DFT results

- hexagonal Mo5Si3, -2% uniaxial strain along [0001]: MACE-MPA-0 (machine-learned potential) mean atomic volume 14.3 Å³ per atom [measured: unstrained Mo5Si3 (I4/mcm): volume = 14.17 Å³/atom (diffraction)]
- orthorhombic palladium silicide Pd2Si (Pnnm, no. 58): PBEsol mean atomic volume 14.5 Å³ per atom [measured: Pd2Si (P-62m): volume = 13.94 Å³/atom (diffraction)]
- orthorhombic ordered Ge0.3Si0.7 (Imm2, no. 44), +1.5% biaxial strain in the (001) plane: PET-OMAD-S (machine-learned potential) mean atomic volume 21.0 Å³ per atom
- MgCd2ZnS4 (P3m1): PET-OMAD-S (machine-learned potential) minimum optical phonon frequency ω_min at the Γ point (imaginary modes negative) 35.50 cm-1
- rhombohedral tantalum tungsten carbide Ta5W2C7 (R-3m, no. 166), -2% uniaxial strain along [1-100]: PBE density of electronic states g(E) within roughly 0.4 eV on either side of the Fermi level 0.365 states/eV per atom, strain-induced change in total energy 6.220 meV per atom, uniaxial tensile stress (negative in compression) -9.242 GPa
- Ge7Si (Amm2): PBE (remark: without LO-TO splitting) ω_max(Γ) 367 cm-1
- trigonal CdMgSSe (P3m1, no. 156): PBEsol ΔH_f -0.93 eV/atom
- orthorhombic iron palladium boride FePdB2 (Amm2, no. 38): SevenNet-0 (machine-learned potential) (remark: doubtful: it relaxed to a cell whose proportions differ from the given one's by over 8%) minimum optical phonon frequency ω_min at the Γ point (imaginary modes negative) 67.17 cm-1